Computed values

r2SCAN run on NaI in P63/mmc finished: ε_elec from r2SCAN = 3.21 [lab value: NaI (rock-salt, Fm-3m): electronic permittivity 2.91 (square of optical refractive index)]
r2SCAN run on Mg2ZnIn in #225 finished: volume = 20.1 Å^3/atom
r2SCAN, of the electrons alone, at long wavelengths run on KInTe2 in #140 finished: optical birefringence = 0.459, n = 2.620
r2SCAN run on Pr2MgAg3Au4 in R-3m finished: formation enthalpy = -0.53 eV/atom
r2SCAN run on CaHgOBr2 in P21/m finished: net magnetic moment μ = 0.00 μ_B/atom
r2SCAN+rVV10 run on Sr2CoH6I in #160 finished: volume = 15.3 Å^3/atom
PBEsol run on PaN2 in #225 finished: net magnetic moment μ = 0.00 μ_B/atom
r2SCAN run on LT-TiPtGe finished: calculated energy band gap = 1.09 eV
r2SCAN+rVV10 run on HgBi4P2 in #12 finished: formation enthalpy = 0.11 eV/atom
r2SCAN+rVV10 run on silver perrhenate (AgReO4) in #88 (remark: without LO-TO splitting) finished: maximum zone-center phonon frequency (no LO-TO splitting) = 955 1/cm [lab value: highest zone-centre phonon 943 cm⁻¹ (powder, Raman)]
r2SCAN run on MgInF3 in #221 finished: net magnetic moment μ = 0.00 μ_B/atom
Boltzmann equation in PET-OMat, on a structure that the potential relaxed and DFT didn't run on Sm2AsPO8 in Pc, temperature: 300 finished: coherence (tunnelling) conductivity normalised to total κL at 300 K (BTE, MLIP force constants) = 21 %, four-phonon scattering rate normalized to the total rate for heat-carrying phonons at 300 K (BTE with MLP force constants) = 8 %, MFP below which phonons contribute 50% of κ_lat at 300 K (ML potential, BTE) = 12.5 nm, lattice thermal conductivity κa at 300 K (Boltzmann transport, ML potential) = 1.62 W/mK, MLIP-based phonon thermal conductivity in the b direction at 300 K from Boltzmann transport theory = 1.68 W/mK, c-axis lattice thermal conductivity at 300 K from the Boltzmann transport equation with a machine-learned potential = 1.81 W/mK